First-principles data

Formula; Space group; Case; expt.; Method; Remark; Result
Sc2TaVO8; I-4; -3% biaxial strain in the (001) plane, other dimensions held; -; DFT-r2SCAN; -; "mean distance to the nearest neighbour 1.845 Å; shortest distance from O to its first shell of neighbours 1.715 Å; longest distance from O to its first shell of neighbours 2.183 Å"
stannite copper zinc germanium selenide; -; -; volume 21.73 Å³/atom (diffraction); PET-MAD-S 1.6 (machine-learned potential); -; volume 21.8 Å³ per atom
columbite-type tin dioxide; -; -; SnO2 (Pbcn): band gap 3.74 eV (film, optical transmission); HSEsol; -; calculated smallest direct gap 2.944 eV
Sc2InN3; I4/mmm; -0.75% [110] uniaxial strain; -; DFT-PBEsol; -; "energy relative to the unstrained cell 0.730 meV/atom; uniaxial stress, positive in tension -2.415 GPa"
KScTi2O6; I-42m; -; -; DFT-PBEsol; -; formation energy -2.95 eV per atom
BaCaZr2O6; P4/mmm; lattice parameters set to SrCaZr2O6 values; -; LAK; -; calculated smallest direct gap 4.293 eV
Zr5CuPb3; P63/mcm; at 0.5 gigapascals; -; MACE-MPA-0 (machine-learned potential); -; lowest optical phonon at the zone centre (negative if imaginary) 26.11 cm⁻¹
TaSbO5; Pm; -; -; PW91; -; volume 14.1 Å³ per atom
Li2CuS2; P-4m2; P-4m2 order with 100% unlike pairs; -; PET-OMAD-S (machine-learned potential); -; volume 16.8 Å³ per atom
TiGe; Fm-3m; on the lattice of ZrGe; -; DFT (LDA); -; "mean distance to the nearest neighbour 2.681 Å; mean distance from the Ti site to its 6 nearest neighbours 2.681 Å"
ilmenite magnesium metastannate; -; at 5 gigapascals; MgSnO3 (phase not stated): optical gap 3.38 eV (film, direct allowed, spray-deposited from 1:1 Mg:Sn solution, annealed at 500 C, Tauc plot); HSE06@PBE; -; calculated band gap 4.69 eV
8H-zinc sulfide; -; at 8 gigapascals; ZnS (phase not stated) at ambient pressure: electron mass 0.28 m_e (at Γ); DFT-PBEsol; -; mean electron effective mass 0.19 electron masses
arsenic; Pm-3m; -; As (R-3m): volume 21.53 Å³/atom (diffraction); DFT-PBE; -; volume 20.4 Å³ per atom
LaC6; Pm-3m; -; -; PET-MAD-S 1.6 (machine-learned potential); without LO-TO splitting; highest zone-center phonon frequency 1833 cm⁻¹
Pb3Si3C4Ge2; P3m1; -3% [1-100] uniaxial strain; -; rev-vdW-DF2; -; volume 17.5 Å³ per atom
MoReSe3S; -; sheet, -1.2% uniaxial strain along a shortest lattice vector; -; DFT-PBEsol; -; transverse strain in the plane 0.272 %
Ta3NbN4O4; Cm; -; -; DFT-PBEsol; -; volume 13.4 Å³ per atom
ZB gallium arsenide; -; -1.6% (001) biaxial strain; -; GFN1-xTB (tight binding); -; "energy relative to the unstrained cell 3.317 meV/atom; mean in-plane stress, positive in tension -1.418 GPa"
MnFeGaAs; P21; +2.25% (010) biaxial strain; -; DFT-PBE; -; net magnetic moment 0.77 μB per atom
Ga3ScO6; R3; ordered, space group R3, 39% unlike pairs; -; DFT-PBE; doubtful: it includes the strain energy of another functional's geometry; formation energy -2.22 eV per atom
NaLiMg2F6; Amm2; -1% (100) biaxial strain; -; DFT-r2SCAN; -; volume 10.1 Å³ per atom
Sn3C2Ge; I-4m2; -; -; DFT-PBEsol; doubtful; density of states within about 0.2 eV of the Fermi level 0.108 states/eV per atom
ZrMo3C2N2; P-3m1; +2% (11-20) biaxial strain; -; DFT-r2SCAN; -; "lattice constant a 2.992 Å; lattice constant c 11.80 Å; density 7.965 g/cm³; mean distance to the nearest neighbour 2.198 Å; shortest distance from C to its first shell of neighbours 2.153 Å; longest distance from C to its first shell of neighbours 2.419 Å"
SnSi5C6; R3; -2.25% strain along [1-100], no Poisson relaxation; -; PET-OMat-S (machine-learned potential); -; "energy relative to the unstrained cell 7.866 meV/atom; uniaxial stress, positive in tension -10.08 GPa"